Simulation summary

crystal; space group; system; theory; remark; result
Li3Cr3TiO8; R-3m; -; r2SCAN meta-GGA; -; energy of formation -2.57 eV per atom
BaAg2ZrSe4; I222; -; r2SCAN meta-GGA; -; "density 5.53 g/cm³; energy above competing phases 62 meV/atom; cohesive energy 4.15 eV/atom"
ThVH4; I41/amd; -; r2SCAN meta-GGA; -; energy of formation -0.28 eV per atom
Bi3Te3BrCl2; P31m; -; r2SCAN+D3; -; volume 34.0 Å³ per atom
KAgCu(CN)3; Cm; -; r2SCAN meta-GGA; -; net moment 0.00 μB per atom
Li3Ti4O9; Pm; no spin; r2SCAN meta-GGA; -; calculated band gap 0.00 eV
KBa2GdTe4; I4/mmm; -; r2SCAN+rVV10; -; energy of formation -1.79 eV per atom
Mg3SiSe4I2; Pnma; -; HSE06 hybrid DFT; -; calculated least direct gap 3.20 eV
RaVHO2; C2/m; -; r2SCAN+U+rVV10; -; calculated least direct gap 1.47 eV
ordered CdTe0.6Se0.4; R3m; -; rev-vdW-DF2; -; energy of formation -0.44 eV per atom
Tl2CdSnSe4; I-42m; -; r2SCAN+rVV10; -; "calculated gap's slope with the logarithm of the volume 2.81 eV; gap's slope with pressure -90.8 meV per GPa; calculated least direct gap's slope with the logarithm of the volume 2.81 eV"
Cs5Co2F12; P2/m; -; r2SCAN+U; -; energy of formation -2.62 eV per atom
HfTa2Ru2B2; Cmmm; -; r2SCAN meta-GGA; -; "largest atomic moment 0.14 μB; magnetisation 0.04 T; size of the spin polarisation at Fermi level 25 %; lead of parallel spins over the best other order 1.5 meV per magnetic atom"
EuSiF6; P-31c; -; r2SCAN meta-GGA; the magnetic order is undecided; "largest atomic moment 6.79 μB; magnetisation 0.75 T; lead of parallel spins over the best other order 0.0 meV per magnetic atom"
EuMg2As2; P-3m1; -; r2SCAN+U; -; "energy of the trivalent state above the divalent one 1.61 eV per ion; shrinkage in volume from the divalent to the trivalent state 7.0 %"
Ir4Be3B; Cmmm; -; DFT (PBE); -; net moment 0.00 μB per atom
CI6Cl3; Cm; -; r2SCAN+D4; -; energy of formation -0.06 eV per atom
Na2AgBr3; P-3m1; -; optB86b-vdW; -; "density 4.29 g/cm³; energy above competing phases 6 meV/atom"
BaLuCuSe3; Cmcm; -; HSE06 hybrid DFT; -; volume 25.4 Å³ per atom
HfNiBe; Cmcm; -; r2SCAN meta-GGA; -; energy of formation -0.35 eV per atom
B20 CoSi; P213; pH: 7; a Pourbaix diagram (r2SCAN, with tabulated energies of ions and oxides); -; "driving force to decompose in water at pH 7 and 1.23 V 5.41 eV per atom; share of its atoms other than O and H that dissolve or leave as gas at pH 7 and 1.23 V 50 %; volume of the solids with oxygen that it turns into at pH 7 and 1.23 V, over its own 1.4"
KTaN2; P41212; -; r2SCAN+rVV10; -; "density 5.61 g/cm³; energy above competing phases -230 meV/atom; cohesive energy 5.85 eV/atom"
CdV2O2Cl4; P21/c; -; r2SCAN+rVV10; -; energy of formation -1.98 eV per atom
NaMo2O4; P-1; -; r2SCAN meta-GGA; -; net moment 0.00 μB per atom